First-principles data

1. Ti2MoRuN2 (Imm2): PET-MAD-S 1.6 (machine-learned potential) V/N 12 A^3/atom
2. ordered Ga0.4Al0.6N (Imm2): rMGGAC (remark: doubtful: the run may have ended in a false, metastable or unconverged electronic or spin state) calculated Eg (direct) 4.023 eV [experiment: Ga0.4Al0.6N (alloy, P63mc): band gap = 5.0 eV (film, 10 K, band-edge photoluminescence peak)]